r2SCAN predicts that Be2Sc2Al4O11 (C2/c) has a density of 3.69 g/cm³ and a cohesive energy of 6.49 eV/atom.

PBEsol predicts that a (0001) slab of Ti3Cd2B4 (titanium cadmium boride) (P-3m1) has a surface energy of 0.97 J/m2.

r2SCAN predicts that intermetallic TiMnAl (P4122) has an energy of formation of -0.32 eV/atom.

r2SCAN predicts that intermetallic Ni3Pd (P4/mmm) has a largest atomic moment of 0.86 μB, a magnetisation of 0.64 T, a size of the spin polarisation at Fermi level of 75 % and a lead of parallel spins over the best other order of 18 meV per magnetic atom. When Ni0.75Pd0.25 (alloy, Fm-3m) is measured, the saturation moment per atom is 0.59 μB.

HSE06 gives HfZr2GeO8 (I-42m) a calculated least direct gap of 6.13 eV, a calculated band gap with spin-orbit coupling of 5.83 eV, a density of 7.16 g/cm³ and an energy above competing phases of 7 meV/atom.

r2SCAN predicts that Sr7Ru2O12 (P21212) has a net moment of 0.00 μB/atom.

r2SCAN+rVV10 predicts that ScZr3C3 (scandium zirconium carbide) (C2/m) has an energy of formation of -0.88 eV/atom.

r2SCAN predicts that Sc6Y2TlSe3S9 (P-3m1) has a density of 3.55 g/cm³, an energy above competing phases of 91 meV/atom, a cohesive energy of 5.28 eV/atom and a states at Fermi level of 0.31 per eV per atom.